DFT results

crystal & space group & system & experimental value & method & result \\
\hline
tetragonal ordered CdS$_{0.8}$Se$_{0.2}$ & I4/m & - & - & hybrid DFT (HSE06) & computed smallest valence-to-conduction band gap at the same k-point 1.328 eV; median energy of optical transitions 5.364 eV \\
PoCl2 & P4/mmm & started as P4/mmm & PoCl2 (Pmmm): volume = 23.77 Å³/atom (diffraction) & DFT (r2SCAN) & volume per atom 28.2 Å³ per atom \\
SC16 gallium arsenide & Pa$\bar{3}$ & [110] axis strained uniaxially by +2% & unstrained GaAs (cubic, F-43m): band gap = 1.35 eV & DFT-LDA & computed electronic band gap 0.00 eV \\
cubic Ni$_{12}$FeMn$_{3}$ & Im$\bar{3}$m & - & - & DFT (PBEsol) & volume per atom 10.8 Å³ per atom \\
zinc-blende beryllium selenide & - & biaxial ε$_{∥}$ = -2%, (111) plane & - & WC & directionally averaged hole effective mass (harmonic mean) 0.349 mₑ; energy relative to the unstrained structure 8.413 meV atom⁻¹; avg. in-plane stress (+ = tension) -4.104 GPa \\
orthorhombic ordered Hf$_{3.5}$Ti$_{0.5}$CN & Pmm2 & - & - & DFT (r2SCAN) & E$_{f}$ -1.09 eV atom⁻¹ \\
orthorhombic Al$_{6}$W$_{2}$Nb & C222 & - & - & DFT (r2SCAN) & electronic density of states near the Fermi level (within about 0.2 eV) 0.714 states/eV per atom \\
rhombohedral SnAu$_{3}$Mg$_{4}$ & R$\bar{3}$m & - & - & r2SCAN+D3(BJ) & electronic density of states near the Fermi level (within about 0.2 eV) 0.281 states/eV per atom \\